Task: estimate the DFT (PBEsol) result for orthorhombic Na$_{2}$Rb$_{3}$I$_{5}$ [Immm].
Answer: average volume per atom 40.1 Å3/atom

Q: What does PET-OMat-S (machine-learned potential) give for YCuNiP2 [I-4m2]?
A: The average volume per atom is 14.6 Å3/atom.

Q: What does DFT (PBEsol) give for triclinic NbCsOBrCl$_{3}$ [P1]?
A: The average volume per atom is 28.6 Å3/atom.

Q: What does r²SCAN-L give for triclinic In$_{2}$Au$_{2}$TeSe$_{3}$ [P1]?
A: The average volume per atom is 29.2 Å3/atom.

Task: estimate the vdW-DF2 result for hexagonal Ga$_{2}$TeSe [P$\bar{6}$m2] (uniaxially strained by -1.2% along [11$\bar{2}$0]).
Answer: average volume per atom 31.3 Å3/atom

Task: estimate the r²SCAN+D3(BJ) result for IBr3 [P-1] (at 3 GPa).
Answer: average volume per atom 29.8 Å3/atom

Task: estimate the HSE06 hybrid DFT result for D03 YMg$_{3}$ [Fm$\bar{3}$m].
Answer: average volume per atom 24.4 Å3/atom

Task: estimate the Stillinger-Weber (force field) result for HgZn2Te3 [C2] (remark: doubtful).
Answer: average volume per atom 28.3 Å3/atom

Task: estimate the HSE06 hybrid DFT result for monoclinic ZnHgSeTe [Cc].
Answer: average volume per atom 28.8 Å3/atom

Task: estimate the HSE06 hybrid DFT result for monoclinic LiHSe (lithium hydrogen selenide) [Cc].
Answer: average volume per atom 18.3 Å3/atom

Task: estimate the r2SCAN meta-GGA result for orthorhombic HfO$_{2}$ (hafnium dioxide) [Pca2$_{1}$] (uniaxially strained by -0.5% along [100]).
Answer: average volume per atom 11.1 Å3/atom
Measurements on unstrained HfO2 (P21/c) find a volume of 11.53 Å³/atom (diffraction).

Q: What does HSE06 hybrid DFT give for eta-Hf$_{3}$N$_{2}$ [R$\bar{3}$m]?
A: The average volume per atom is 13.9 Å3/atom.

Task: estimate the PET-OMat-S (machine-learned potential) result for trigonal Cd$_{3}$Se$_{2}$Te [P3m1].
Answer: average volume per atom 32.0 Å3/atom

Task: estimate the DFT (PBEsol) result for monoclinic ZnCa$_{2}$Sr$_{3}$N$_{3}$Cl$_{3}$ [Cm].
Answer: average volume per atom 19.7 Å3/atom

Task: estimate the vdW-DF-cx result for TiNiCuAl [F-43m] (at 8 GPa).
Answer: average volume per atom 12.4 Å3/atom

Task: estimate the HISS result for Sc$_{2}$Au$_{2}$CdCu [I4/mmm].
Answer: average volume per atom 18.2 Å3/atom

Task: estimate the N12 result for trigonal AlIn$_{2}$N$_{3}$ [P3m1].
Answer: average volume per atom 13.6 Å3/atom

Task: estimate the PET-MAD-S 1.6 (machine-learned potential) result for rhombohedral Zn$_{3}$Cd$_{2}$Se$_{2}$Te$_{3}$ [R3m].
Answer: average volume per atom 28.7 Å3/atom

Q: What does DFT (PBEsol) give for ordered Ba0.5Ca0.5O [No. 123]?
A: The average volume per atom is 17.8 Å3/atom.

Q: What does DFT (PBEsol) give for Ag3ScCl6 [R-3]?
A: The average volume per atom is 22.6 Å3/atom.

Q: What does DFT (PBEsol) give for beta-germanium(IV) nitride?
A: The average volume per atom is 12.4 Å3/atom.

Q: What does HSE06 hybrid DFT give for tetragonal Ir$_{2}$Zr$_{2}$Ca [I4/mmm]?
A: The average volume per atom is 22.3 Å3/atom.

Task: estimate the MACE-MPA-0 (machine-learned potential) result for monoclinic Ca$_{4}$SrO$_{5}$ [C2/m] ((001) plane strained biaxially by -1.6%).
Answer: average volume per atom 14.5 Å3/atom

Q: What does DFT (PBEsol) give for tetragonal ZnCN$_{2}$ (zinc cyanamide) [I$\bar{4}$m2]?
A: The average volume per atom is 12.9 Å3/atom.
In experiments on ZnCN2 (I-42d), the volume is 13.16 Å³/atom (293 K, diffraction).